When NiMg2F6 (P-31m, trigonal) is calculated with r²SCAN+U, the E_f is -3.29 eV per atom.

When Zr5Al3 (P63/mcm) is calculated with r2SCAN, the E_f is -0.39 eV per atom. When Zr5Al3 (I4/mcm) is measured, the formation enthalpy is -384 kJ/mol (Knudsen effusion).

When Co2FeCr (P4/mmm, tetragonal) is calculated with r2SCAN, the E_f is 0.09 eV per atom.

We ran r2SCAN on Mn5Na6Te8 (C2, monoclinic) and found that its E_f is -0.86 eV per atom.